Calculated properties

1. Zr2BS [R-3m]: r2SCAN calculated band gap 0.00 eV
2. NaAlSn5 [P1], temperature: 900, carriers: holes, doping: 19: phonons at Γ and the response to a field (r²SCAN+rVV10) static dielectric constant used in AMSET 19.6, effective POP energy 10 meV
3. PdSSe [P212121, orthorhombic]: HSE06 calculated lowest direct bandgap 1.30 eV; vs measured: PdSSe (alloy, Pbca): band gap 0.65 eV
4. HgK2SnTe4 [I-42m, tetragonal]: HSE06 calculated band gap 1.10 eV
5. Ru6ThY2 [C2/c, monoclinic]: r2SCAN electronic DOS g(E_F) 0.89 per eV per atom
6. Ge2Tc5W2 [I4mm, tetragonal]: r2SCAN calculated band gap 0.00 eV
7. H4LiNi2 [Cmcm, orthorhombic], spin-orbit: if heavy: r2SCAN electron-phonon-coupling-weighted log-average phonon energy 55.7 meV, product λ⟨ω²⟩ of EPC constant and mean square phonon frequency in r2SCAN, with any SOC correction 2369 meV²
8. AsCs2LiO3 [P21/m, monoclinic]: r2SCAN net spin moment 0.00 μB/atom
9. Ba3MgNb2O9 [P-3m1]: r2SCAN bulk modulus K 142 GPa
10. SeSi2Te5Tl4 [P-1, triclinic]: derived from AMSET without the carriers' screening of phonons (r²SCAN's bands fitted to HSE06's, with spin-orbit coupling), and from the phonons' Boltzmann equation (r²SCAN+rVV10) n-type zT_max at 600 K with κ_lat extrapolated from 300 K 1.46
11. HfInN2 [R-3m, rhombohedral]: r2SCAN ΔE_f -0.74 eV per atom
12. Br3Re(12-32) surface [R-3m, rhombohedral]: r2SCAN surface energy 0.03 J/m2
13. Hf6O [R-3, rhombohedral]: r2SCAN ΔE_f -0.87 eV per atom
14. Au6CdY2 [I4/mmm, tetragonal]: PBEsol ΔE_f -0.61 eV per atom
15. PSnTe3 [R-3, rhombohedral]: HSE06+D3 calculated band gap 0.82 eV
16. La4O24Pb4Ti7 [P3, trigonal], gap: own, wavelength: 775, thickness: 500: r²SCAN with independent particles and r²SCANh's gap, at long wavelengths static refractive index in the independent-particle approximation 2.43, long-wavelength birefringence in the independent-particle approximation 0.095